formula; symmetry; case; functional; remark; result; measured
MgSr₂BaGe₂O₈; P-3m1, no. 164; -; HSE06@PBE; -; computed band gap E_g 5.5 eV; -
Mo₃Se₅S; -; nanosheet, isotropic in-plane strain of -0.75%; HSE06 hybrid DFT; doubtful; E_vac − E_VBM 5.9 eV; -
La3AlP; Pm-3m; -; DFT (PBEsol); -; "Poisson's ratio from the Hill-averaged bulk and shear moduli 0.268; v_L (polycrystal) 4.368 km s⁻¹; transverse wave speed c_T in a polycrystalline solid 2.460 km s⁻¹; Debye temperature Θ_D from the average sound velocity 253.0 K"; -
TiPbO₂S; P4/mmm, no. 123; -; DFT-LDA; -; V/N 15 Å3/atom; -
SnCd₄SiO₈; P2/m, no. 10; -; MACE-MPA-0 (machine-learned potential); -; "VRH shear modulus G 45.42 GPa; Young's modulus E in the Hill approximation 122.9 GPa; Poisson's ratio from the Hill-averaged bulk and shear moduli 0.353; v_L (polycrystal) 5.348 km s⁻¹; transverse wave speed c_T in a polycrystalline solid 2.550 km s⁻¹; Debye temperature Θ_D from the average sound velocity 369.9 K"; -
FeSnN2; P3m1; -; rev-vdW-DF2; -; computed band gap E_g 0.0 eV; -
pyrophanite (TiMnO₃); R-3, no. 148; +3.38% [1-100]/[11-20] shear strain; DFT (PBE); -; "highest spin moment of any atom 4.305 Bohr magnetons; strain-induced change in total energy 2.791 meV/atom; shear stress 2.412 GPa"; unstrained TiMnO3 (R-3): ordered moment = 4.6 μB (for Mn, neutron diffraction)
PtVS₄; P2/m, no. 10; at 6 GPa; DFT (PBEsol); -; "electronic density of states near the Fermi level (within about 0.2 eV) 0.428 states/eV per atom; near-E_F spin polarization 68.86 %; highest spin moment of any atom 1.087 Bohr magnetons"; -
FeTaB; P-62m, no. 189; -; revPBE; -; electronic density of states near the Fermi level (within about 0.2 eV) 0.613 states/eV per atom; -
PtFe; Pm-3m; -; DFT (PBE); not the ground state; V/N 14 Å3/atom; PtFe (P4/mmm): volume = 13.80 Å³/atom (diffraction)
Al₂GaAsSb₂; P3m1, no. 156; -; r2SCAN meta-GGA; -; computed band gap E_g 0.7 eV; -
MnSrO₃; P6₃/mmc, no. 194; -; r2SCAN meta-GGA; -; magnetic moment 0.6 Bohr magnetons per atom; -
InBi2Ga3N6; P31m; -; DFT (PBE); -; computed band gap E_g 0.0 eV; -
NbTa₂CN₂; Pm, no. 6; -; rSCAN; -; electronic density of states near the Fermi level (within about 0.2 eV) 0.211 states/eV per atom; -
Pb5STe4; I4/mmm; at 0.5 GPa; DFT (PBE); -; conduction-band effective mass 0.19 m_0; -
GeBi₂SeTe₃; R3m, no. 160; -; rev-vdW-DF2; -; V/N 30 Å3/atom; -